DFT results

cubic Nb₃Sn by PBEsol -> cell volume per atom 18.2 Å3/atom; vs measured: volume 18.33 Å³/atom (diffraction)
β-cristobalite SiO₂ (space group #122), under biaxial strain of +2% in the (001) plane by rSCAN -> cell volume per atom 15.4 Å3/atom; vs measured: unstrained SiO2 (P3221): volume 12.56 Å³/atom (298 K, diffraction)
KCuP (space group #194) by PET-OMAD-S (machine-learned potential) -> isotropic shear modulus μ (Hill approximation) 18.02 GPa, VRH-averaged elastic modulus E 47.74 GPa, elastic tensor component C11 99.50 GPa, elastic tensor component C12 73.04 GPa, elastic tensor component C13 11.72 GPa, elastic tensor component C33 59.21 GPa
ZrVC₂ (space group #166) by PBEsol -> ρ 6.488 g cm⁻³, mean nearest-neighbour (NN) spacing 2.162 Å, a-axis length 3.113 Å, lattice constant c 15.20 Å, average Zr-site bond length (6 nearest neighbors) 2.282 Å